Simulation summary

At the r2SCAN+rVV10 level, PRuSe in No. 14 shows a volume of 16.4 A^3/atom.
According to r2SCAN, MnTaV₄ in No. 216 has an enthalpy of formation of 0.06 eV per atom.
According to r2SCAN, Mn2CoNi2 in C2/m has a volume of 11.7 A^3/atom.
According to HSE06, Al₂BeInN₅Si in No. 1 has an enthalpy of formation of -1.05 eV per atom.
At the r2SCAN level, the O₇Tc₂W(112) surface in No. 119 shows a work function φ of 5.56 eV.
According to r2SCAN+rVV10, Li5AsO in C2/m has a ρ of 2.45 g cm⁻³, an energy above the lowest-energy combination of other phases of 26 meV atom⁻¹ and an energy of cohesion of 3.30 eV per atom.
In the lab, HoO3V (Pnma) shows a volume of 11.35 Å³/atom (diffraction). At the r2SCAN+U level, perovskite HoO₃V shows a volume of 11.1 A^3/atom.
At the GW (G₀W₀@r2SCAN) level, CaNNa₂₁O₃₇Zr₁₂ in No. 8 shows a calculated band gap of 5.53 eV.
According to r2SCAN, the (211) surface of MgCu4Sn in F-43m has a surface energy γ of 1.42 J m-2.
At the r2SCAN level, S₃Sc₂ in No. 167 shows a shear modulus of 39 GPa and a Young's modulus of 102 GPa.
According to r2SCAN, NbRe₂Rh₅ in No. 59 has a first-step mass gain due to S uptake of 4.9 %.
According to r2SCAN, Ni₃P₃S₅Sc₇ in No. 25 has a volume of 17.3 A^3/atom.
According to r2SCAN, BiCu₅Y₂ in No. 25 has a volume of 18.7 A^3/atom.
According to r2SCAN, CaAg4O3 in P-1 has a volume of 17.0 A^3/atom.
According to r2SCAN, IrSc₂ in No. 227 has a total magnetic moment per atom of 0.00 μ_B/atom.
According to r2SCAN, Pd₃Te in No. 82 has a shear modulus of 12 GPa and a Young's modulus of 34 GPa.
According to r2SCAN+U+rVV10, Bi2Fe2O5 in Cmce has a volume of 14.3 A^3/atom.
According to r2SCAN+U, BGeMnO₅ in No. 2 (remark: the magnetic order is undecided) has a maximum local moment m_max of 3.42 μB, a saturation magnetic polarisation Js of 0.64 T and an energetic preference for ferromagnetism over the lowest-lying alternative ordering of 0.0 meV per magnetic atom.
At the PBEsol level, FeGeHLa in No. 129 shows a total magnetic moment per atom of 0.00 μ_B/atom.
According to r2SCAN, O₄Pt₃ in No. 65 has a maximum local moment m_max of 0.12 μB, a saturation magnetic polarisation Js of 0.08 T, a magnitude of the spin polarization at the Fermi level of 17 % and an energetic preference for ferromagnetism over the lowest-lying alternative ordering of 8.4 meV per magnetic atom.
At the r2SCAN level, RhSi₃ in No. 64 shows a ρ of 5.13 g cm⁻³, an energy of cohesion of 5.10 eV per atom and a DOS(EF) of 0.306 per eV per atom.
According to PBEsol, Ir2TaGa in I4/mmm has a shear modulus of 91.7 GPa and a Young's modulus of 248 GPa.
According to PBEsol, C₁₀Ca₃CrFe₄Lu₂ in No. 38 has a total magnetic moment per atom of 0.00 μ_B/atom.
At the r2SCAN level, the cubic perovskite NaO₃Sb(100) surface (remark: perhaps lowered by a distortion) shows a surface energy γ of 1.21 J m-2.
According to PBEsol, Co₂MgY in No. 51 has an enthalpy of formation of -0.11 eV per atom.
According to r2SCAN, B₆F₄₀Mg₃Si₄ in No. 5 has a total magnetic moment per atom of 0.00 μ_B/atom.
At the r2SCAN+rVV10 level, Ir₂O₇Ru in No. 136 shows an enthalpy of formation of -0.93 eV per atom.
At the r2SCAN level, Au₂Ca₂O₃ in No. 123 shows a total magnetic moment per atom of 0.00 μ_B/atom.
According to r2SCAN+U, the AlCr₇O₁₂(011̄8) surface in No. 148 has a surface energy γ of 1.67 J m-2.
At the r2SCAN+rVV10 level, Bi₂IrSe₅ in No. 11 shows a total magnetic moment per atom of 0.00 μ_B/atom.
At the r2SCAN level, Al₂MnMo₂Ru₃ in No. 224 shows a bulk modulus of 225 GPa.
At the r2SCAN level, La₄O₅ in No. 166 shows a ρ of 6.27 g cm⁻³, an energy above the lowest-energy combination of other phases of 16 meV atom⁻¹, an energy of cohesion of 6.72 eV per atom and a DOS(EF) of 0.11 per eV per atom.